{"formula": "zinc-blende ZnS", "sg": "F-43m", "case": "(110) surface, 5.7 Å film", "xc": "DFT-LDA", "ionization potential [eV]": 6.21, "measured": "ionisation energy = 7.5 eV ((110) face, photoemission)"}
{"formula": "Ti₂VC₂N", "sg": "I4mm", "xc": "PET-MAD-S 1.6 (machine-learned potential)", "remark": "without LO-TO splitting", "highest zone-center phonon [cm-1]": 655}
{"formula": "MgV₂O₆(110) surface", "sg": "C2/m", "case": "9.8 Å thick layer", "xc": "GGA-PBE", "calculated smallest direct gap [eV]": 2.518}
{"formula": "AlBN₂(112̄0) surface", "sg": "P3m1", "case": "4.3 Å thick layer", "xc": "LAK", "electron affinity [eV]": 2.76}